DFT results

According to r2SCAN, B2 CoAl has a formation energy from the elements of -0.5 eV per atom. As measured, it has a formation enthalpy of -113 kJ/mol. According to PET-OMAD-S (machine-learned potential), rock-salt SnSe in Fm-3m, No. 225 has a G_H of 22.42 GPa, a Young's modulus E in the Hill approximation of 59.40 GPa, a C11 of 136.3 GPa, a C12 of 16.61 GPa, a C44 of 9.94 GPa and a highest Gamma-point phonon wavenumber of the calculated cell of 72.95 cm⁻¹. Measurements on SnSe (α, Pnma) find a shear modulus of 16 GPa and a Young's modulus of 39 GPa. At the PET-OMat-S (machine-learned potential) level, orthorhombic In3 P2 Sb1 in Imm2, No. 44 shows a lowest Γ-point phonon frequency excluding acoustic modes (imaginary reported as negative) of 48.88 cm⁻¹. At the HSE06 level, trigonal N2 Sc1 Y1 in P3m1, No. 156 shows a calculated E_g^dir of 2.863 eV. According to r2SCAN, cubic Nb1 W3 in Pm-3m, No. 221 has a lowest Γ-point phonon frequency excluding acoustic modes (imaginary reported as negative) of 101.0 cm⁻¹. At the PBE level, Ru2GeHf in P4/mmm shows a B_0 of 201 GPa. According to CHGNet 0.3.0 (machine-learned potential), hexagonal MgB2 (under uniaxial strain of +1.6% in the [0001] direction, other dimensions fixed) has a strain energy E_s of 2.286 meV/atom and a uniaxial tensile stress (negative in compression) of 4.403 GPa. According to PBEsol, cubic C1 Rh3 Y1 in Pm-3m, No. 221 has a speed of sound (longitudinal, polycrystalline) of 5.911 km s⁻¹, a polycrystalline shear wave velocity of 3.016 km s⁻¹ and a Debye temperature from elastic constants of 417.4 K. According to PBEsol, 2H-LiNbS2 in P63/mmc has a cell length a of 3.329 Å, a lattice constant c of 12.80 Å, a mass per unit volume of 4.435 g/cm3 and an average nearest-neighbor distance of 2.489 Å. Experiment gives it a = 3.331, c = 12.9 Å (diffraction). At the PBEsol level, IrCu2Al3 in P4/mmm shows a formation energy from the elements of -0.4 eV per atom. According to MEAM (force field), wurtzite AlN in P6_3mc, No. 186 (under uniaxial strain of +1.5% in the [11-20] direction) has a strain energy E_s of 1.082 meV/atom and a uniaxial tensile stress (negative in compression) of 1.781 GPa. According to PBEsol, L10 PtZn has a direction-averaged resistivity scaling figure of merit (ρ_0λ) of 10.40 10⁻¹⁶ Ω m², a basal-plane ρλ of 12.56 10⁻¹⁶ Ω m², a c-axis resistivity scaling figure of merit (ρ_0λ) of 7.736 10⁻¹⁶ Ω m², a Poisson's ratio (Voigt–Reuss–Hill average) of 0.338, a speed of sound (longitudinal, polycrystalline) of 4.423 km s⁻¹ and a polycrystalline shear wave velocity of 2.190 km s⁻¹. At the GW (G₀W₀@PBE) level, wurtzite ZnSe in P6_3mc, No. 186 shows a calculated band gap of 2.4 eV. As measured, it has a band gap of 2.8 eV (wurtzite, 0 K, direct). According to LDA+SOC, tetragonal Al5 Nb1 Ta1 Ti1 in P4/mmm, No. 123 has an average DOS within approximately ±0.2 eV of the Fermi level of 0.356 states/eV per atom. At the PBEsol level, rhombohedral Rb1 Te2 Y1 in R-3m, No. 166 (remark: without LO-TO splitting) shows a top zone-centre optical mode of 180 cm⁻¹. According to PBEsol, tetragonal Ag1 Zr2 in I4/mmm, No. 139 (+1.5% (001) biaxial strain, out-of-plane dimension fixed) has an average DOS within approximately ±0.2 eV of the Fermi level of 0.605 states/eV per atom, an avg. Fermi velocity v_F of 4.100 10⁵ m/s, a direction-averaged Drude plasma frequency of 3.917 eV, an intraband plasma energy for polarisation parallel to the basal plane of 3.742 eV, a c-axis Drude plasma frequency of 4.244 eV and a direction-averaged resistivity scaling figure of merit (ρ_0λ) of 15.80 10⁻¹⁶ Ω m². At the GW (G₀W₀@PBEsol) level, rhombohedral As1 Ga1 P1 Sc1 in R3m, No. 160 shows a calculated E_g^dir of 1.865 eV. At the r2SCAN level, NiCuRu in P3m1 shows a C13 of 132.2 GPa, a C33 of 380.5 GPa, a C44 of 84.06 GPa, a direction-averaged Drude plasma frequency of 6.228 eV, an intraband plasma energy for polarisation parallel to the basal plane of 6.617 eV and a c-axis Drude plasma frequency of 5.366 eV. According to PBEsol, niningerite (MgS) has a G_H of 54.97 GPa, a Young's modulus E in the Hill approximation of 133.7 GPa, a C11 of 153.2 GPa, a C12 of 40.97 GPa and a C44 of 54.23 GPa. According to PBEsol, tetragonal Ni1 Ru1 Si2 Zr1 in I-4m2, No. 119 has an average volume per atom of 14 Å3/atom. According to PBEsol, rhombohedral NaN3 ((0001) plane strained biaxially by -1.6%) has an average volume per atom of 14 Å3/atom. According to PBEsol, TiPt2 in Cmmm (on the lattice of TiAl2) has a magnetic moment per atom of 0.1 μB per atom. According to r2SCAN, fcc Pd (under uniaxial strain of -1.2% in the [001] direction) has a basal-plane ρλ of 4.394 10⁻¹⁶ Ω m², a c-axis resistivity scaling figure of merit (ρ_0λ) of 4.427 10⁻¹⁶ Ω m², a strain energy E_s of 0.366 meV/atom and a uniaxial tensile stress (negative in compression) of -0.703 GPa. At the PBEsol level, hexagonal WC in P-6m2 (+1.5% biaxial strain in the (10-10) plane) shows a room-temperature resistivity of 12 μΩ·cm. In experiments on unstrained WC (P-6m2), the resistivity is 20 μΩ cm (298 K). According to PBE, tetragonal Mo1 Ru1 Ti2 in P4/mmm, No. 123 has a formation energy from the elements of -0.4 eV per atom. At the PBEsol level, Li3Sb in Fm-3m shows an average volume per atom of 17 Å3/atom. In experiments on Li3Sb (Fm-3m), the volume is 17.75 Å³/atom (diffraction). According to PBE, A15 Nb3Ir (at the lattice parameters of Nb3Au) has an average DOS within approximately ±0.2 eV of the Fermi level of 0.663 states/eV per atom. According to PBE, cubic ReO3 ((001) plane strained biaxially by -1.2%) has an avg. Fermi velocity v_F of 8.951 10⁵ m/s, a strain energy E_s of 8.580 meV/atom and an average in-plane normal stress (+ tensile, − compressive) of -8.795 GPa. According to PBEsol, B2 RhY has a C44 of 40.84 GPa, a Poisson's ratio (Voigt–Reuss–Hill average) of 0.359, a speed of sound (longitudinal, polycrystalline) of 4.570 km s⁻¹, a polycrystalline shear wave velocity of 2.146 km s⁻¹ and a Debye temperature from elastic constants of 267.9 K. At the LDA level, tetragonal Ge1 O2 in I4_1/amd, No. 141 shows a calculated E_g^dir of 2.835 eV. As measured, Ge1 O2 (rutile, P42/mnm) has a band gap of 4.68 eV. At the PBEsol level, tetragonal ordered ZnS0.5Se0.5 in P-4m2, No. 115 ((001) plane strained biaxially by -3%) shows a cell length a of 3.766 Å, a lattice constant c of 5.685 Å, a mass per unit volume of 4.979 g/cm3, an average nearest-neighbor distance of 2.338 Å, a shortest S nearest-neighbour distance of 2.316 Å and a distance from sulfur to the furthest atom in its first coordination sphere of 2.316 Å. According to MACE-MPA-0+D3(BJ) (machine-learned potential), B1 BaSe has an average volume per atom of 36 Å3/atom. Experimentally, BaSe (Fm-3m) has a volume of 35.94 Å³/atom (diffraction).